With optB86b-vdW, we obtain for L1₁-ordered PtCu an electronic density of states near the Fermi level (within about 0.2 eV) of 0.430 states/eV per atom and an average v_F of 7.377 10⁵ m/s.

Calculations on the (111) surface of In (space group Im-3m) (8.8 Å film) with DFT (PBEsol) (remark: doubtful) yield an electronic density of states near the Fermi level (within about 0.2 eV) of 0.432 states/eV per atom.

With DFT (PBEsol), we obtain for the (100) surface of ZrTiSi2 (space group Pmn21) (3.7 Å film) an electronic density of states near the Fermi level (within about 0.2 eV) of 0.735 states/eV per atom.

With DFT-LDA, we obtain for the (010) ScNbSi4 surface (space group Amm2) (5.5 Å thin film) an electronic density of states near the Fermi level (within about 0.2 eV) of 0.836 states/eV per atom.

With DFT (PBE), we obtain for ordered TaAs0.5P0.5 (space group Imm2) an electronic density of states near the Fermi level (within about 0.2 eV) of 0.141 states/eV per atom, a shear modulus (VRH average) of 106.1 GPa and a Young's modulus (Voigt–Reuss–Hill average) of 268.2 GPa.

Calculations on HfCoSi (space group F-43m) with DFT (PBEsol) yield an electronic density of states near the Fermi level (within about 0.2 eV) of 1.451 states/eV per atom, an average v_F of 1.712 10⁵ m/s, a spin polarization near the Fermi level of -24.13 %, a shear modulus (VRH average) of 50.09 GPa, a Young's modulus (Voigt–Reuss–Hill average) of 136.5 GPa and a second-order elastic constant C11 of 265.4 GPa.

With DFT (PBEsol), we obtain for silver(II) oxide (AgO) (space group P4_2/mmc) an electronic density of states near the Fermi level (within about 0.2 eV) of 0.439 states/eV per atom and an average v_F of 3.607 10⁵ m/s.

With DFT (r2SCAN), we obtain for TiCo2Mn (space group Fm-3m) (remark: doubtful) an electronic density of states near the Fermi level (within about 0.2 eV) of 0.377 states/eV per atom, an average v_F of 3.619 10⁵ m/s, a spin polarization near the Fermi level of 70.25 % and a largest on-site spin moment of 3.265 μ_B.

With DFT (PBEsol), we obtain for the (11-20) surface of MoRh (space group P-6m2) (6.9 Å film) an electronic density of states near the Fermi level (within about 0.2 eV) of 1.234 states/eV per atom.

Calculations on the (11-20) omega-phase titanium surface (6.9 Å thin film) with DFT-LDA yield an electronic density of states near the Fermi level (within about 0.2 eV) of 2.024 states/eV per atom.

Calculations on face-centered cubic nickel with DFT (r2SCAN) yield an electronic density of states near the Fermi level (within about 0.2 eV) of 1.255 states/eV per atom, an average v_F of 3.490 10⁵ m/s, a spin polarization near the Fermi level of -77.41 % and a largest on-site spin moment of 0.738 μ_B. When it is measured, the ordered moment is 0.6 μB (for Ni, reduced to saturation at 0 K).

Calculations on the (110) antifluorite magnesium stannide surface (space group Fm-3m) (7.1 Å thin film) with DFT-LDA (remark: doubtful) yield an electronic density of states near the Fermi level (within about 0.2 eV) of 0.209 states/eV per atom.